KCuC2 (P42/mmc): theory against experiment

### Lattice constant c
| source | value | notes |
|---|---|---|
| r²SCAN | 7.544 Å | calculated |
| HSE06 | 7.798 Å | calculated |
| measured | 7.608 Å | 298 K, time-of-flight neutron powder diffraction |
| measured | 7.529 Å | 4 K, time-of-flight neutron powder diffraction |
| measured | 7.622 Å | X-ray powder diffraction |

### Highest zone-center phonon (calculated without LO-TO splitting)
| source | value | notes |
|---|---|---|
| GGA-PBEsol | 1972 cm⁻¹ | calculated |
| r²SCAN | 2001 cm⁻¹ | calculated |
| optB88-vdW | 1970 cm⁻¹ | calculated |
| PET-OMat-S (machine-learned potential) | 1979 cm⁻¹ | calculated |
| HSE06 | 2050 cm⁻¹ | calculated |
| measured | 1959 cm⁻¹ | powder, Raman |

### Volume
| source | value | notes |
|---|---|---|
| MS-PBEl | 24.51 Å³/atom | calculated |
| optB88-vdW | 22.7 Å³/atom | calculated |
| GGA-PBEsol | 22.23 Å³/atom | calculated |
| PET-OMat-S (machine-learned potential) | 23.4 Å³/atom | calculated |
| r²SCAN | 22.51 Å³/atom | calculated |
| HSE06 | 23.63 Å³/atom | calculated |
| r2SCAN+D4 | 22.06 Å³/atom | calculated |
| measured | 22.92 Å³/atom | diffraction |